Compound & Symmetry & System & Functional & Remark & Result & observed \\
\hline
Ag-Al compound AgAl$_{5}$ & P$\bar{3}$m1, No. 164 & Si-for-Al substitution (site 1 of 3), 1 in 20 & DFT (r2SCAN) & - & lattice parameter a 2.840 Å; unit cell dimension c 13.77 Å; average distance from the impurity site to the 12 nearest atoms 2.825 Å; relative variation of the volume per atom -0.787 % & - \\
Pt-Pd-Bi compound PtPd$_{4}$Bi & C2/m, No. 12 & Sn-for-Bi substitution, 1 in 6 & DFT (r2SCAN) & - & lattice parameter a 4.937 Å; lattice parameter b 8.564 Å; unit cell dimension c 4.891 Å; average distance from the impurity site to the 12 nearest atoms 2.814 Å; relative variation of the volume per atom -0.794 % & - \\
strontium hafnium oxide (SrHfO$_{3}$) & Cmcm, No. 63 & Mg-for-Sr substitution (4-fold site), 25% Mg & hybrid DFT (HSE06) & - & lattice parameter a 8.018 Å; lattice parameter b 8.035 Å; unit cell dimension c 8.125 Å; average distance from the impurity site to the 4 nearest atoms 2.152 Å; relative variation of the volume per atom -4.351 % & - \\
V2Pt9Ag & P4/mmm & - & DFT (r2SCAN) & - & lattice parameter a 3.908 Å; unit cell dimension c 11.81 Å & - \\
Cs2SrMgBi2 & P-4m2 & - & hybrid DFT (HSE06) & - & lattice parameter a 5.395 Å; unit cell dimension c 9.167 Å; mass per unit volume 4.952 g/cm3; average distance from each atom to its closest neighbor 3.524 Å; Sr–neighbour distance averaged over the 4 closest atoms 3.243 Å & - \\
Fe5Co3B8 & Pmm2 & - & DFT (PBEsol) & - & lattice parameter a 2.817 Å; lattice parameter b 2.992 Å; unit cell dimension c 14.53 Å & - \\
A15 V$_{3}$Pd & Pm$\bar{3}$n, No. 223 & Cd-for-vanadium substitution, 1 in 24 & DFT (r2SCAN) & - & lattice parameter a 4.801 Å; average distance from the impurity site to the 14 nearest atoms 2.837 Å; relative variation of the volume per atom 1.250 % & - \\
Ti-Cu compound TiCu$_{2}$ & Cmcm, No. 63 & - & DFT (r2SCAN) & - & lattice parameter a 7.917 Å; lattice parameter b 4.524 Å; unit cell dimension c 4.376 Å; mass per unit volume 7.415 g/cm3; average distance from each atom to its closest neighbor 2.561 Å; separation of the closest pair of atoms 2.559 Å & - \\
epsilon-dititanium nitride & P4$_{2}$/mnm, No. 136 & - & DFT (r2SCAN) & - & lattice parameter a 4.943 Å; unit cell dimension c 3.028 Å & a = 4.945, c = 3.034 Å (database) \\
NiZnAl4 & Fddd & Sn substituting for Al, 1 in 16 & DFT (r2SCAN) & - & lattice parameter a 8.255 Å; lattice parameter b 8.257 Å; unit cell dimension c 11.48 Å; average distance from the impurity site to the 10 nearest atoms 2.805 Å; relative variation of the volume per atom 1.907 % & - \\
sodium silver indium telluride NaAgIn$_{2}$Te$_{4}$ & I$\bar{4}$2m, No. 121 & Hg-for-In substitution, 1 in 8 & DFT (r2SCAN) & - & lattice parameter a 6.408 Å; unit cell dimension c 13.99 Å; average distance from the impurity site to the 4 nearest atoms 2.839 Å; relative variation of the volume per atom -0.208 % & - \\
Mn-Co-Ga compound Mn$_{4}$Co$_{5}$Ga & P4/mmm, No. 123 & Fe-for-Co substitution (next to 6 Co and 8 Mn), 1 in 20 & DFT (r2SCAN) & doubtful & lattice parameter a 2.854 Å; unit cell dimension c 14.23 Å; average distance from the impurity site to the 14 nearest atoms 2.640 Å; relative variation of the volume per atom 0.443 % & - \\
ordered GeS$_{0.125}$Se$_{0.75}$Te$_{0.125}$ & P1, No. 1 & - & DFT (PBEsol) & - & lattice parameter a 3.936 Å; lattice parameter b 7.007 Å; unit cell dimension c 13.58 Å & - \\
zirconium titanium nitride ZrTi$_{2}$N$_{3}$ & P$\bar{3}$m1, No. 164 & Hf-for-Zr substitution, 1 in 8 & DFT (r2SCAN) & - & lattice parameter a 3.082 Å; unit cell dimension c 15.06 Å; average distance from the impurity site to the 6 nearest atoms 2.222 Å; relative variation of the volume per atom -0.129 % & - \\
titanium niobium antimonide Ti$_{2}$NbSb & - & thin film exposing the (110) face, about 10 Å thick (on the ordered crystal's own axes) & DFT (PBEsol) & - & lattice parameter a 4.875 Å; lattice parameter b 5.919 Å; average distance from each atom to its closest neighbor 2.740 Å; thickness between the outermost atoms 8.036 Å & - \\
scandium titanium niobium germanide Sc$_{2}$TiNbGe$_{2}$ & P$\bar{4}$m2, No. 115 & Ta-for-Sc substitution, 1 in 8 & DFT (r2SCAN) & - & lattice parameter a 3.872 Å; unit cell dimension c 7.341 Å; average distance from the impurity site to the 5 nearest atoms 2.775 Å; relative variation of the volume per atom -2.024 % & - \\